## NiCu$_{3}$Mn$_{2}$O$_{6}$ (space group C2/m)
r2SCAN meta-GGA results
largest single-site spin moment (m$_{max}$): 3.580 μB

## VSeTe, 2D slab
DFT-LDA results
largest single-site spin moment (m$_{max}$): 0.648 μB

## BaRhFeO4 (space group Pmmn)
r2SCAN meta-GGA results
largest single-site spin moment (m$_{max}$): 4.090 μB

## ilmenite-type manganese metastannate (space group R$\bar{3}$), external pressure of 3 GPa
PBEsol+U results
largest single-site spin moment (m$_{max}$): 4.617 μB

## FeNbO4 (space group Cmmm)
r2SCAN meta-GGA results
remark: not the ground state
largest single-site spin moment (m$_{max}$): 4.098 μB

## tolbachite (CuCl2) (space group C2/m)
DFT-LDA results
largest single-site spin moment (m$_{max}$): 0.459 μB
measured: ordered moment 0.5 μB (for Cu, at 2 K, by neutron diffraction, on a powder)

## FeLi$_{2}$O$_{3}$ (space group Cmc2$_{1}$), +2% equibiaxial strain in (100), other strain components zero
r2SCAN meta-GGA results
largest single-site spin moment (m$_{max}$): 3.076 μB

## WVF6Cl2 (space group Fm-3m)
DFT (PBE) results
largest single-site spin moment (m$_{max}$): 2.498 μB